{"formula": "Zn₂CoZr₃", "sg": "P4/mmm", "xc": "HSEsol", "remark": "not the ground state; doubtful", "lowest ω_opt(Γ) (< 0 if imaginary) [cm^-1]": 59.22}
{"formula": "Bi₂Cs₃Br₉", "sg": "P-3m1", "lab value": "volume 38.79 Å³/atom (diffraction)", "xc": "PET-OMat-S (machine-learned potential)", "V/N [Å^3/atom]": 42.3}